Compound; Symmetry; expt.; Theory; Formation energy [eV per atom]
LaScHfO5; Fddd; -; r2SCAN meta-GGA; -3.80
Ta3AlN6; Pna21; -; r2SCAN meta-GGA; -1.25
Sc5C2; I41/a; -; r2SCAN meta-GGA; -0.48
silver indium telluride (AgInTe2); P-4m2; AgInTe2 (I-42d): formation enthalpy -115.1 kJ/mol (powder, 298 K, solid-state EMF at 420-489 K); r2SCAN meta-GGA; -0.36
Au7Fe2Nb; P4/nmm; -; r2SCAN meta-GGA; -0.05
Co3CuO4; P-4m2; -; r²SCAN+U; -1.11
NbRuWTe6; Pmn21; -; r²SCAN+rVV10; -0.29
PbNa3S; R-3m; -; r²SCAN+rVV10; -0.82
BeO; P42/mnm; BeO (P63mc): formation enthalpy -609.4 kJ/mol (298 K); r2SCAN meta-GGA; -2.96
Zn3BN3; R3m; -; r2SCAN meta-GGA; -0.28
Zn2AgF6; P42/mnm; -; r2SCAN meta-GGA; -2.13
Al2GaBN4; P21; -; r2SCAN meta-GGA; -1.24
Sc3B; Pmmm; -; r2SCAN meta-GGA; -0.25
Zn3Sb2P4; P2; -; r²SCAN+rVV10; -0.18
RuIn2O6; P21212; -; r2SCAN meta-GGA; -1.36
ordered PrB2O4I0.5Cl0.5; P1; -; r²SCAN+rVV10; -2.85
thorium mononitride (ThN); P63/mmc; ThN (Fm-3m): formation enthalpy -379 kJ/mol (298.15 K, derived from the decomposition pressure of Th3N4); r2SCAN meta-GGA; -1.65
Ni4MoP; Pm; -; r2SCAN meta-GGA; -0.28
ZrTiO3; Pca21; -; r²SCAN+U; -3.29
WRu2O7; P21/c; -; r²SCAN+rVV10; -1.61
Mn2CuO3; Cm; -; HSE06 hybrid DFT; -1.55
Ba3Zn2O5; P4/mmm; -; r2SCAN meta-GGA; -2.08
Fe2GeO5; C2/c; -; r2SCAN meta-GGA; -1.71
YLaSiS5; P212121; -; r²SCAN+rVV10; -1.80